{"compound": "NaAlSi", "system": "(100) film, about 8 Å thick", "method": "r2SCAN+D3(BJ)", "ionization potential [eV]": 3.4}
{"compound": "Pb4SnSe4Te", "space_group": "R3m", "system": "(11-20) surface, 6.5 Å film", "method": "WC", "ionization potential [eV]": 4.5}
{"compound": "Li₂NbBiO₆ (11-20)", "space_group": "R-3", "system": "5.2 Å thick film", "method": "vdW-DF-cx", "ionization potential [eV]": 6.6}
{"compound": "MgO (001)", "space_group": "Fm-3m", "system": "12.7 Å thick film", "method": "DFT-r2SCAN", "ionization potential [eV]": 5.5, "experimental value": "MgO (Fm-3m): ionisation energy = 9.1 eV (UPS)"}
{"compound": "scheelite-type NaO₄I (001)", "space_group": "I4₁/a", "system": "8.8 Å thick film", "method": "DFT-PBEsol", "ionization potential [eV]": 8.2}
{"compound": "3R-MoS2", "space_group": "R3m", "system": "sheet, 2 layers", "method": "PBE+D3(BJ)", "remark": "doubtful", "ionization potential [eV]": 5.4, "experimental value": "MoS2 (2H monolayer, P63/mmc): ionisation energy = 6.02 eV (monolayer, UPS)"}
{"compound": "Hg₃Zn₂SeTe₄ (010)", "space_group": "Cm", "system": "4.5 Å thick film", "method": "DFT (LDA)", "ionization potential [eV]": 5.4}
{"compound": "LiSbSe₂", "system": "sulfur substituting for selenium (S_Se) (6-fold site) in a sheet, sublattice concentration 1/16", "method": "DFT-PBEsol", "ionization potential [eV]": 4.6}